Simulation summary

Calculations on ZrBrCl (Pnma) with r2SCAN+rVV10 yield a formation enthalpy of -1.75 eV atom⁻¹.

With r2SCAN, we obtain for V4GeBC2 (P-6m2) a theoretical density of 6.10 g/cc, a cohesion energy of 6.00 eV atom⁻¹ and an electronic density of states at the Fermi level N(EF) of 0.426 per eV per atom.

Experimentally, Cs2MoCl6 (Fm-3m) has a volume of 29.58 Å³/atom (293 K, diffraction). With r2SCAN+U+rVV10, we obtain for Cs2MoCl6 (Fm-3m) an atomic volume of 29.4 Å^3/atom.

Calculations on Rb4Mg2FeCl11 (Amm2) with r2SCAN+U+rVV10 yield a theoretical density of 2.82 g/cc.

With r2SCAN, we obtain for Tl2HgPdF6 (Fm-3m) a computed min. direct gap of 1.20 eV.

Calculations on Sr3Cr2Re2O12 (R3m) with r2SCAN yield a computed E_gap of 0.00 eV.

Calculations on Rb2NaOsO6 (Fmm2) with r2SCANh yield a computed E_gap of 2.37 eV.

Calculations on CuZn2GaSe4 (P-42c) with Slack's formula on r2SCAN+rVV10's elastic constants yield a lattice thermal conductivity estimated with the Slack equation at room temperature of 2.1 W m⁻¹ K⁻¹.

Calculations on VPd2Be2 (P4mm) with r2SCAN yield a theoretical density of 7.97 g/cc, an energy above the convex hull of competing phases of 63 meV per atom, a cohesion energy of 4.49 eV atom⁻¹ and an electronic density of states at the Fermi level N(EF) of 0.36 per eV per atom.

Calculations on Mg2P2O7·2H2O (P1) with r2SCAN yield an atomic volume of 8.9 Å^3/atom.

Calculations on CsAlSi (P4/nmm) with r2SCAN yield a computed E_gap of 0.00 eV.

Calculations on LiNb2S4 (P-3m1) with r2SCAN yield a computed E_gap of 0.00 eV.

With r2SCAN+U, we obtain for Li2Ni3AsO8 (R-3) an atomic volume of 9.6 Å^3/atom.

With r2SCAN, we obtain for Sc3CoNi2Bi3 (Imm2) a net spin moment of 0.00 Bohr magnetons per atom.

Calculations on EuNi2Sb2 (I4/mmm) with PBE yield a theoretical density of 8.14 g/cc, an energy above the convex hull of competing phases of 35 meV per atom, a cohesion energy of 3.92 eV atom⁻¹ and an electronic density of states at the Fermi level N(EF) of 0.65 per eV per atom.

With r2SCAN, we obtain for Hf4Mn5Fe3 (Amm2) a largest local moment of 2.93 μB, a Js of 0.73 T and a modulus of the electron spin polarization P(EF) of 29 %.